- gamma-alane: PET-OMat-S+D3(BJ) (machine-learned potential) cell volume per atom 9 Å³/atom; vs observed: volume 9.52 Å³/atom (293 K, diffraction)